Calculated properties

CaPtGa (space group P-6m2) / PBEsol / elastic constant C13 50.45 GPa / elastic constant C33 57.85 GPa / elastic constant C44 30.57 GPa / Voigt-Reuss-Hill Poisson ratio ν_VRH 0.357 / vL (polycrystal) 3.562 km s⁻¹ / aggregate shear-wave velocity VS 1.677 km s⁻¹
Cs2Y2S3Te (space group P3m1) / PBEsol / elastic constant C13 24.07 GPa / elastic constant C33 80.63 GPa / elastic constant C44 23.78 GPa / Voigt-Reuss-Hill Poisson ratio ν_VRH 0.254 / vL (polycrystal) 3.981 km s⁻¹ / aggregate shear-wave velocity VS 2.286 km s⁻¹
Ruddlesden-Popper SrSm₂Al₂O₇ / PBEsol / elastic constant C13 125.4 GPa / elastic constant C33 284.8 GPa / elastic constant C44 103.4 GPa / largest local spin magnetic moment μ_spin 4.953 μ_B / Voigt-Reuss-Hill Poisson ratio ν_VRH 0.261 [measured: Poisson's ratio = 0.223 (polycrystal, sound velocity)]
Ti₅NbCo₄ (space group P4/mmm) / PBEsol / elastic constant C13 149.3 GPa / elastic constant C33 145.8 GPa / elastic constant C44 69.12 GPa / largest local spin magnetic moment μ_spin 0.760 μ_B / Voigt-Reuss-Hill Poisson ratio ν_VRH 0.381 / vL (polycrystal) 5.524 km s⁻¹
Fe₆PtPdNi₄ (space group P4mm) / PBEsol / elastic constant C13 163.3 GPa / elastic constant C33 314.3 GPa / elastic constant C44 134.9 GPa / largest local spin magnetic moment μ_spin 2.752 μ_B / Voigt-Reuss-Hill Poisson ratio ν_VRH 0.290
Mn₃Si (space group R-3m) / r²SCAN / elastic constant C13 51.45 GPa / elastic constant C33 355.2 GPa / elastic constant C44 73.58 GPa / largest local spin magnetic moment μ_spin 2.503 μ_B / Voigt-Reuss-Hill Poisson ratio ν_VRH 0.269 / vL (polycrystal) 6.293 km s⁻¹ [measured: Mn3Si (DO3, Fm-3m): ordered moment = 1.7 μB (for Mn, B site, neutron diffraction)]
Pd₄Ni₄Pt (space group I4/mmm) / r²SCAN / elastic constant C13 166.7 GPa / elastic constant C33 239.1 GPa / elastic constant C44 49.52 GPa / largest local spin magnetic moment μ_spin 0.989 μ_B / mixing enthalpy with respect to I4/mmm Pd₄Ni₅ and I4/mmm Pd₄Pt₅ -9.995 meV atom⁻¹ / Voigt-Reuss-Hill Poisson ratio ν_VRH 0.393
MgLaPdAg (space group R3m) / PBEsol / elastic constant C13 48.56 GPa / elastic constant C33 82.13 GPa / elastic constant C44 29.27 GPa / Voigt-Reuss-Hill Poisson ratio ν_VRH 0.319 / vL (polycrystal) 3.834 km s⁻¹ / aggregate shear-wave velocity VS 1.977 km s⁻¹
FeIr₅In₄ (space group P4/mmm) / r²SCAN / elastic constant C13 188.5 GPa / elastic constant C33 240.7 GPa / elastic constant C44 93.62 GPa / largest local spin magnetic moment μ_spin 3.433 μ_B / Voigt-Reuss-Hill Poisson ratio ν_VRH 0.349 / vL (polycrystal) 4.419 km s⁻¹
Y₂GaTe (space group R-3m) / r²SCAN / elastic constant C13 45.56 GPa / elastic constant C33 109.8 GPa / elastic constant C44 53.21 GPa / Voigt-Reuss-Hill Poisson ratio ν_VRH 0.289 / vL (polycrystal) 4.248 km s⁻¹ / aggregate shear-wave velocity VS 2.314 km s⁻¹
AuAg2In (space group I-4m2) / PBEsol / elastic constant C13 111.2 GPa / elastic constant C33 131.1 GPa / elastic constant C44 43.29 GPa / Voigt-Reuss-Hill Poisson ratio ν_VRH 0.398 / vL (polycrystal) 3.489 km s⁻¹ / aggregate shear-wave velocity VS 1.435 km s⁻¹
MgHfZrAg (space group P4mm) / PBEsol / elastic constant C13 72.33 GPa / elastic constant C33 113.4 GPa / elastic constant C44 62.35 GPa / Voigt-Reuss-Hill Poisson ratio ν_VRH 0.291 / vL (polycrystal) 4.079 km s⁻¹ / aggregate shear-wave velocity VS 2.214 km s⁻¹
Hf₂CrIn (space group P4/mmm) / PBEsol / elastic constant C13 111.0 GPa / elastic constant C33 142.9 GPa / elastic constant C44 66.13 GPa / Voigt-Reuss-Hill Poisson ratio ν_VRH 0.320 / vL (polycrystal) 4.129 km s⁻¹ / aggregate shear-wave velocity VS 2.125 km s⁻¹
In₂Se₅ (space group I4/m) / PBEsol / elastic constant C13 11.37 GPa / elastic constant C33 78.38 GPa / elastic constant C44 10.67 GPa / Voigt-Reuss-Hill Poisson ratio ν_VRH 0.216 / vL (polycrystal) 2.864 km s⁻¹ / aggregate shear-wave velocity VS 1.724 km s⁻¹
VGa₃ (space group I4/mmm) / PBEsol / elastic constant C13 55.69 GPa / elastic constant C33 257.2 GPa / elastic constant C44 81.39 GPa / Voigt-Reuss-Hill Poisson ratio ν_VRH 0.219 / vL (polycrystal) 5.744 km s⁻¹ / aggregate shear-wave velocity VS 3.446 km s⁻¹
Pb₂Sn₂SeTe₃ (space group R3m) / LDA / elastic constant C13 32.95 GPa / elastic constant C33 59.90 GPa / elastic constant C44 39.88 GPa / Voigt-Reuss-Hill Poisson ratio ν_VRH 0.247
Mg₂ScZn (space group P4mm) / PBEsol / elastic constant C13 41.88 GPa / elastic constant C33 66.13 GPa / elastic constant C44 50.06 GPa / Voigt-Reuss-Hill Poisson ratio ν_VRH 0.244 / vL (polycrystal) 5.311 km s⁻¹ / aggregate shear-wave velocity VS 3.090 km s⁻¹
Rh₄Ni₅ (space group I4/mmm) / PBEsol / elastic constant C13 194.5 GPa / elastic constant C33 334.8 GPa / elastic constant C44 156.8 GPa / largest local spin magnetic moment μ_spin 0.635 μ_B / Voigt-Reuss-Hill Poisson ratio ν_VRH 0.295 / vL (polycrystal) 6.084 km s⁻¹
Co11Cu3 (space group P-6m2) / PBEsol / elastic constant C13 119.1 GPa / elastic constant C33 398.0 GPa / elastic constant C44 80.35 GPa / largest local spin magnetic moment μ_spin 1.620 μ_B / Voigt-Reuss-Hill Poisson ratio ν_VRH 0.316
Al₅PAsSb₃ (space group R3m) / PBEsol / elastic constant C13 33.26 GPa / elastic constant C33 121.0 GPa / elastic constant C44 28.67 GPa / Voigt-Reuss-Hill Poisson ratio ν_VRH 0.272 / empirical-model Hv 4.942 GPa / vL (polycrystal) 5.197 km s⁻¹
AlB2N2P (space group I-4m2) / optB88-vdW / elastic constant C13 125.5 GPa / elastic constant C33 391.6 GPa / elastic constant C44 189.4 GPa / Voigt-Reuss-Hill Poisson ratio ν_VRH 0.187 / empirical-model Hv 24.82 GPa
Ga₅Al₂Sb₇ (space group I-4m2) / PBEsol / elastic constant C13 38.10 GPa / elastic constant C33 79.93 GPa / elastic constant C44 38.42 GPa / Voigt-Reuss-Hill Poisson ratio ν_VRH 0.254 / empirical-model Hv 4.630 GPa
TaPd (space group P4/mmm) / WC / elastic constant C13 167.4 GPa / elastic constant C33 366.9 GPa / elastic constant C44 124.8 GPa / Voigt-Reuss-Hill Poisson ratio ν_VRH 0.347 / vL (polycrystal) 4.715 km s⁻¹ / aggregate shear-wave velocity VS 2.280 km s⁻¹
InSnGaF₆ (space group P3) / rVV10 / elastic constant C13 11.20 GPa / elastic constant C33 17.95 GPa / elastic constant C44 13.12 GPa / Voigt-Reuss-Hill Poisson ratio ν_VRH 0.285